Task: estimate the MACE-MPA-0 (machine-learned potential) result for a (010)-oriented Sr6SeTe5 surface (C2/m, #12) (thickness t = 6.9 Å).
Answer: surface energy γ 0.61 J/m2

Task: estimate the HSE06+D3(BJ) result for the Sn_Sb defect (site 2 of 2) in SbS2 (C2/m, #12) (site fraction 1/12) (remark: doubtful: it includes the strain energy of another functional's geometry).
Answer: energy of substitution 0.31 eV

Q: What does r²SCAN+D3(BJ) give for HfPt4S4Se6 (C2/m, #12)?
A: The lattice parameter a is 21.68 Å, the unit cell dimension b is 3.658 Å and the unit cell dimension c is 8.411 Å.

Q: What does r²SCAN give for Y5SnS4 (yttrium tin sulfide) (I4/m, #87)?
A: The electronic density of states near the Fermi level (within about 0.4 eV) is 0.384 states/eV per atom.

Q: What does r²SCAN give for a (001) slab of intermetallic MoNi2 (approx. thickness 11 Å, Si instead of the outermost Ni)?
A: The electronic density of states near the Fermi level (within about 0.2 eV) is 0.615 states/eV per atom.

Task: estimate the HSE result for a (11-20)-oriented Nb2CN surface (P63/mmc, #194) (thickness t = 6.2 Å).
Answer: work function 3.73 eV

Q: What does r²SCAN give for CsPS3 (Immm, #71)?
A: The cell volume per atom is 31.5 Å³/atom.

Task: estimate the GGA-PBEsol result for the (10-11) surface plane of Zr3O2 (zirconium oxide) (R-3c, #167) (thickness t = 11.5 Å).
Answer: surface energy γ 1.87 J/m2

Task: estimate the GGA-PBEsol result for NaOsO3 (sodium osmium oxide) (Pnma, #62).
Answer: Debye temperature (elastic) 502.8 K
As measured, it has a Debye temperature of 462.4 K (powder, calorimetric, relaxation calorimetry).

Task: estimate the GGA-PBEsol result for the neutral Li_i defect in spinel tricobalt tetroxide (28-atom supercell) (remark: doubtful: the moment doesn't fit the electron count, so bands are partly filled on this k-mesh).
Answer: total spin magnetic moment of the cell 0.678 Bohr magnetons and maximum spin magnetic moment on a single atom 2.078 Bohr magnetons

Task: estimate the vdW-DF-cx result for the (100) surface plane of Ba4SnF10 (barium tin fluoride) (I4/m, #87) (thickness t = 9.6 Å) (remark: doubtful: it includes the strain energy of another functional's geometry).
Answer: surface energy γ 1.07 J/m2

Task: estimate the optB86b-vdW result for the neutral v_Ca defect in CaMgTi2O6 (calcium magnesium titanium oxide) (R3, #146) (40-site supercell, all Δμ = 0 relative to the elemental phases) (remark: doubtful: it includes the strain energy of another functional's geometry).
Answer: defect formation enthalpy ΔHf 9.92 eV

Q: What does r²SCAN+SOC give for intermetallic Ca2Mg3Ga (R-3m, #166)?
A: The electronic density of states near the Fermi level (within about 0.4 eV) is 0.565 states/eV per atom.

Task: estimate the SevenNet-0 (machine-learned potential) result for the neutral v_Bi defect in RbInBiH (rubidium indium bismuth hydride) (R3m, #160) (32-site supercell, all Δμ = 0 relative to the elemental phases).
Answer: defect formation enthalpy ΔHf 1.03 eV

Q: What does HSE give for a (110) slab of Ti2CO (approx. thickness 8 Å, V instead of the outermost Ti) (remark: doubtful: the result may owe much to the strain of another method's geometry)?
A: The work function is 4.41 eV.

Q: What does HSEsol give for the neutral v_W defect (site 3 of 6) in ordered Hf0.5Ti0.5W7 (Cmmm, #65) (32-atom supercell)?
A: The electronic density of states near the Fermi level (within about 0.4 eV) is 0.441 states/eV per atom.

Q: What does GGA-PBEsol give for the Al_Ga defect (next to 4 Au and 8 Rh) in intermetallic MnRh4AuGa2 (P4/mmm, #123) (site fraction 1/8)?
A: The lattice parameter a is 4.000 Å, the unit cell dimension c is 6.908 Å, the avg. dopant–NN distance (12 neighbors) is 2.757 Å and the ΔV_atom/V_atom is -0.079 %.

Task: estimate the r²SCAN result for Al2B3As3Sb2 (C2, #5).
Answer: lattice parameter a 5.276 Å, unit cell dimension b 27.55 Å and unit cell dimension c 3.707 Å

Q: What does GGA-PBEsol give for intermetallic YCu4 (Fmmm, #69)?
A: The electronic density of states near the Fermi level (within about 0.4 eV) is 0.453 states/eV per atom.

Q: What does r²SCAN give for the neutral v_Si defect (site 12 of 13) in ordered Sn0.1875Si0.8125 (Cm, #8) (48-atom supercell, Si-rich conditions) (remark: doubtful: a label or description may not fit the structure that was computed)?
A: The defect formation enthalpy ΔHf is 1.37 eV.

Task: estimate the r²SCAN+rVV10 result for the Ag_Sn defect in Pb5SnS5Te (P3m1, #156) (site fraction 1/4).
Answer: lattice parameter a 4.120 Å, unit cell dimension c 22.43 Å, avg. dopant–NN distance (6 neighbors) 2.974 Å and ΔV_atom/V_atom -2.425 %

Task: estimate the rVV10 result for a (100)-oriented ordered AgAlS0.5Se1.5 surface (C2, #5) (thickness t = 5.4 Å) (remark: doubtful: the result may owe much to the strain of another method's geometry).
Answer: EA 4.53 eV

Q: What does r²SCAN give for Pd12InSb3 (palladium indium antimonide) (P4/mmm, #123)?
A: The lattice parameter a is 4.018 Å and the unit cell dimension c is 16.03 Å.

Q: What does HSE give for CaAlSiO4F (C2/c, #15)?
A: The hole effective mass mh* harmonically averaged over directions is 2.801 m0, the Voigt–Reuss–Hill shear modulus is 83.20 GPa, the E_VRH is 207.5 GPa, the Poisson's ratio from the Hill-averaged bulk and shear moduli is 0.247, the polycrystalline longitudinal sound velocity is 8.511 km s⁻¹ and the transverse elastic wave velocity in the polycrystal is 4.933 km s⁻¹.